Computed values

CaAgSn<sub>2</sub>Se<sub>4</sub> in P2/m | r2SCAN+rVV10 | interband contribution to ε<sub>2</sub> at 3 eV: 13 | interband contribution to ε<sub>2</sub> at 5 eV: 11
Sr<sub>3</sub>Fe<sub>2</sub>NbO<sub>9</sub> in P-3m1 | r2SCAN+U | Fermi-level density of states: 0.085 per eV per atom
BaBi in P63/mmc | r2SCAN+rVV10 | bulk modulus B: 30 GPa
ScMgCu<sub>2</sub>Ga<sub>2</sub> in P-3m1 | r2SCAN | mean Bader charge on scandium atoms: 1.51 e | mean Bader charge on magnesium atoms: 1.58 e | mean Bader charge on copper atoms: -0.83 e | mean Bader charge on gallium atoms: -0.71 e
C<sub>4</sub>H<sub>14</sub>Cl<sub>4</sub>N<sub>2</sub>Sn in P2<sub>1</sub>/c | r2SCAN+rVV10 | volume: 11.2 A^3/atom [lab value: volume = 11.67 Å³/atom (202 K, diffraction)]
ScSbTe in I4/mmm | r2SCAN+rVV10 | mean Bader charge on scandium atoms: 1.62 e | mean Bader charge on antimony atoms: -0.50 e | mean Bader charge on tellurium atoms: -1.12 e
C<sub>14</sub>H<sub>13</sub>BN<sub>6</sub>ORuS in P-1 | r2SCAN+rVV10 shifted to the HSE06 gap | refractive index at 589 nm for light polarized at 15° to b: 1.76 | refractive index for 589 nm light polarised at an angle of 44° to the a-axis: 1.90 | n (λ = 589 nm, E at 37° to c): 2.01
Pd<sub>13</sub>Sn<sub>2</sub> in P-1, 119Sn Mössbauer spectrum | r2SCAN | Sn IS vs. CaSnO<sub>3</sub> or SnO<sub>2</sub>: 1.40 mm/s | quadrupole splitting ΔE<sub>Q</sub> of Sn: 0.11 mm/s | EFG V<sub>zz</sub> (Sn): 1.11 ×10²¹ V/m² | Sn quadrupolar asymmetry parameter η<sub>Q</sub>: 0.99
Ag<sub>3</sub>BiF<sub>8</sub> in P2 | r2SCAN | Fermi-level density of states: 0.055 per eV per atom
lenaite (AgFeS<sub>2</sub>) | r2SCAN | absolute value of eQV_zz/h at the sulfur nucleus: 1.90 MHz | highest nuclear quadrupole resonance frequency of sulfur: 1.06 MHz
CaTa<sub>2</sub>O(P<sub>4</sub>O<sub>13</sub>)(P<sub>2</sub>O<sub>7</sub>) in C2/m | HSE06 | calculated minimum vertical gap between the valence and conduction bands: 4.85 eV | calculated energy gap including spin-orbit interaction: 4.81 eV | calculated SOC-corrected minimum direct gap: 4.81 eV
Sc<sub>6</sub>Ru<sub>7</sub>Ga<sub>16</sub> in Fm-3m | r2SCAN | plasma frequency ω<sub>p</sub>: 2.60 eV | RMS Fermi velocity: 3.02 ×10⁵ m/s | ρλ: 24.0 ×10⁻¹⁶ Ω m²